Simulation summary

Crystal	Space group	Case	Method	Remark	K$_0$ [GPa]	measured
monoclinic Hg1 Mg5 O6	C2/m, No. 12	-	MACE-MPA-0 (machine-learned potential)	-	140	-
cubic Cd1 Li2 Sn1	F$\bar{4}$3m, No. 216	at the lattice parameters of Li$_2$MgSn	DFT (r2SCAN)	-	42	-
CsHAs2MoO9	P21/c	-	DFT (r2SCAN)	-	20	-
monoclinic S3 Sb2	P2$_1$/m, No. 11	-	MACE-MPA-0 (machine-learned potential)	-	20	S3 Sb2 (Pnma): bulk modulus 27.2 GPa (300 K, synchrotron powder XRD)
K3SiTe3	C2/m	-	DFT-PBEsol	-	16	-
MoCrIr6	P4/mmm	-	MACE-MPA-0 (machine-learned potential)	-	344	-
orthorhombic C1 Nb3 Si1	Cmcm, No. 63	-	PET-MAD-S 1.6 (machine-learned potential)	-	208	-
tetragonal F1 S1 Sc1	P4/nmm, No. 129	-	DFT (r2SCAN)	-	128	-
orthorhombic S2 Sc2 Te1	Immm, No. 71	-	DFT-PBEsol	-	53	-
TaV2Mo3	I4/mmm	-	DFT-PBEsol	-	242	-
tetragonal Cl5 S1 Tl2 V1	I4mm, No. 107	-	PET-MAD-S 1.6 (machine-learned potential)	-	22	-
tetragonal Cr1 Ni1 Pd6	P4/mmm, No. 123	-	MACE-MPA-0 (machine-learned potential)	not the ground state	155	-
monoclinic As1 Cl4 Rb1	C2, No. 5	-	DFT-PBEsol	-	8	-
cubic Co1 Cu1 Rh1 Ta1	F$\bar{4}$3m, No. 216	-	DFT (r2SCAN)	-	242	-
MgCr3VSe8	R3m	-	PET-OMat-S (machine-learned potential)	-	48	-
BaSr2CdTe4	P2/m	-	DFT-PBEsol	-	35	-
tetragonal Cs1 O4 Rb2 Re1	I$\bar{4}$2m, No. 121	-	DFT-PBEsol	-	31	-
monoclinic Bi2 P1 S2	C2/m, No. 12	-	MACE-MPA-0 (machine-learned potential)	-	22	-
rhombohedral In1 Po2 Y1	R$\bar{3}$m, No. 166	-	PET-MAD-S 1.6 (machine-learned potential)	-	32	-
monoclinic Cd3 Mg1 Se6 Zn2	Cm, No. 8	-	PET-OMat-S (machine-learned potential)	-	47	-
trigonal Ge2 S1 Sn1 Te2	P$\bar{3}$m1, No. 164	-	PET-MAD-S 1.6 (machine-learned potential)	-	49	-
tetragonal Al2 Cr1 In1	I4/mmm, No. 139	-	PET-OMat-S (machine-learned potential)	-	85	-
tetragonal Cu2 Fe4 Ta1 Ti5	I4/mmm, No. 139	-	MACE-MPA-0 (machine-learned potential)	-	152	-
triclinic In1 P1 S3 Se1	P1, No. 1	-	hybrid DFT (HSE06)	-	19	-
tetragonal Ag5 Cu3	I4mm, No. 107	-	hybrid DFT (HSE06)	-	99	-
BaAuZn2Ga	I4mm	-	PET-OMat-S (machine-learned potential)	-	48	-
monoclinic Br2 Cu1 Fe1 I2	C2, No. 5	-	MACE-MPA-0 (machine-learned potential)	-	5	-
orthorhombic Ge1 Sn1	Pmma, No. 51	-	GFN1-xTB (tight binding)	-	67	-
hexagonal Cu1 Ga3 Ni1 Pd1 Y3	P$\bar{6}$, No. 174	at the lattice parameters of Y$_3$PdNiCuAl$_3$	DFT-PBEsol	-	90	-
hexagonal Ag2 Ni7	P$\bar{6}$2m, No. 189	-	MACE-MPA-0 (machine-learned potential)	-	132	-
monoclinic Lu2 Na1 Nb1 O6	P2$_1$/c, No. 14	-	MACE-MPA-0 (machine-learned potential)	doubtful: the cell is unstable against strain in DFT	100	-
orthorhombic Co2 Fe5 Mn1	Pmmm, No. 47	-	MACE-MPA-0 (machine-learned potential)	-	186	-